Computed values

At the r2SCAN level, ScN (scandium mononitride) [R3m, rhombohedral] (remark: without LO-TO splitting) shows a highest Γ-point phonon frequency of 689 cm^-1. As measured, ScN (Fm-3m) has a highest zone-centre phonon of 340.7 cm⁻¹ (film, spectroscopic ellipsometry).
At the r2SCAN level, Cs₂TaOI₄Br [I4mm, tetragonal] (remark: doubtful) shows a harmonic average of the effective mass of holes over crystal directions of 0.807 m₀.
According to r2SCAN, HfCuAl₅ [P4/mmm, tetragonal] has an electrical resistivity at 300 K of 22.5 micro-ohm cm.
At the r²SCAN+D3(BJ) level, ScGaS₃ [P2₁/m, monoclinic] shows a volume per atom of 22.5 Å³ per atom.
At the r2SCAN level, SrPbSn₂O₆ [R3, rhombohedral] (-1.6% uniaxial strain along [0001]) shows a lowest optical phonon frequency at Γ (imaginary shown as negative) of 92.43 cm^-1, an average high-frequency dielectric constant of 4.312, a mean long-wavelength refractive index of 2.076 and a ne − no of -0.023.
At the PBEsol level, MgRuGa [I4mm, tetragonal] (remark: without LO-TO splitting) shows a highest Γ-point phonon frequency of 315 cm^-1.
According to r2SCAN, quartz (silicon dioxide) [P3₂21, trigonal] has a static dielectric constant κ of 4.5. Experiment gives SiO2 (P3221) a static permittivity of 4.34 (quartz).
At the r2SCAN level, KBiTe₂ [R3m, rhombohedral] (at 3 GPa) shows a lowest optical phonon frequency at Γ (imaginary shown as negative) of 71.07 cm^-1, an average high-frequency dielectric constant of 10.35 and a mean long-wavelength refractive index of 3.218.
According to PET-MAD-S 1.6 (machine-learned potential), Sc₂InN₃ [P3̄m1, trigonal] has a volume per atom of 11.7 Å³ per atom.
At the PBEsol level, HfPtCu₂ [P4/mmm, tetragonal] shows an electronic density of states near the Fermi level (within about 0.2 eV) of 0.910 states/eV per atom, an average electron speed at the Fermi level of 3.200 10⁵ m/s, a G_VRH of 32.90 GPa, an aggregate Young's modulus Y (VRH) of 92.85 GPa, an elastic tensor component C11 of 226.6 GPa and an elastic tensor component C12 of 194.0 GPa.
At the PBEsol level, BaCoCuP2 [I-4m2] shows a lowest optical phonon frequency at Γ (imaginary shown as negative) of 95.06 cm^-1.
According to PBEsol, Al4P2AsSb [R3m] has an elastic tensor component C33 of 142.5 GPa, an elastic tensor component C44 of 33.30 GPa, a Poisson's ratio (Voigt–Reuss–Hill average) of 0.272, a Vickers hardness HV from an empirical formula of 5.835 GPa, a polycrystalline longitudinal elastic wave velocity vl of 6.116 km s⁻¹ and a polycrystalline shear wave velocity of 3.421 km s⁻¹.
According to HSE06+D3(BJ), LaH₂I [R3̄m, rhombohedral] (+3% shear strain between [11-20] and [1-100]) has a theoretical lowest direct band-gap energy E_dir of 3.346 eV, a strain energy per atom of 2.260 meV/atom and a shearing stress of 1.235 GPa.
According to AM05, Y₂ZnGeN₄ [I4̄, tetragonal] (remark: doubtful) has a harmonic average of the effective mass of holes over crystal directions of 2.138 m₀.
At the PET-OMAD-S (machine-learned potential) level, NbZr₃ [Pmm2, orthorhombic] shows a ΔEf of 0.10 eV per atom.
According to r2SCAN, Rb₂HOBr [P2₁/m, monoclinic] has a static dielectric constant κ of 5.8.